Calculated properties

Formula, Space group, System, Method, Remark, Result, lab value
WTe2, -, "sheet, two layers, parallel, Te over W", PBE, doubtful, EA 3.6 eV, -
Sb₂Se₃, -, "atomically thin sheet, bilayer, parallel stacking, Se over Sb", PBE0@PBE, -, calculated minimum direct energy gap 1.072 eV, -
TiWO₄ (titanium tungsten oxide), #65, "SL with (m, n) = (1, 1)", PBE, -, average distance from W to its 6 nearest neighbors 2.014 angstrom, -
MgSnO₃ (magnesium tin oxide), #160, -, SevenNet-0+D3(BJ) (machine-learned potential), -, volume per atom 12 A^3/atom, -
CrNiAs (chromium nickel arsenide), #25, -, PBE, doubtful: it includes the strain energy of another functional's geometry, ΔHf 0.0 eV per atom, -
GeSiZr, #43, -, PBE, -, volume per atom 17 A^3/atom, -
ordered In₀.₅Ga₀.₅S₀.₅Se₀.₅, -, "atomically thin sheet, bilayer, parallel stacking, Se over S", r2SCAN+D3(BJ), -, calculated bandgap energy 1.6 eV, -
CdHg₂Mg₂Te₆Zn, #25, "SL with (m, n) = (1, 1)", PBEsol, -, hole effective mass mh* harmonically averaged over directions 0.160 mₑ, -
Co₂FeSi (cobalt iron silicide), #225, -, PBE, -, ΔHf -0.4 eV per atom, "formation enthalpy = -154 kJ/mol (powder, 298 K, high-temperature direct synthesis calorimetry)"
WS₂ (tungsten sulfide), -, "atomically thin sheet, bilayer, 0° twist, S atop S", HSE06, -, EA 3.9 eV, -
IPZn₂, -, atomically thin sheet, PBE+D3(BJ), doubtful, EA 3.3 eV, -
Th2SiGeTe2, P4/nmm, 2 + 2 superlattice, r2SCAN, "doubtful: the k-mesh, or the interpolation on it, may be too coarse", N(E) within ~0.4 eV of EF 0.214 states/eV per atom, -
GaAs (gallium arsenide), -, -, PBE, -, volume per atom 24 A^3/atom, volume = 22.59 Å³/atom (diffraction)
ordered Al₀.₅In₀.₅BN₂, #156, "SL with (m, n) = (1, 1)", MACE-MPA-0 (machine-learned potential), -, ΔHf -0.4 eV per atom, -
ordered W₀.₅Mo₀.₅PSb₀.₅As₀.₅, #8, "SL with (m, n) = (1, 1)", r2SCAN, -, average distance from As to its 4 nearest neighbors 2.586 angstrom; average distance from Sb to its 4 nearest neighbors 2.702 angstrom, -
ordered Hf₀.₅Ti₀.₅VCN, #123, "SL with (m, n) = (2, 2)", PBEsol, -, mass per unit volume 8.063 g/cm^3; average distance from each atom to its closest neighbor 2.082 angstrom; lattice parameter a 3.049 angstrom; lattice parameter c 16.85 angstrom; average distance from Ti to its 6 nearest neighbors 2.119 angstrom; average distance from Hf to its 6 nearest neighbors 2.160 angstrom, -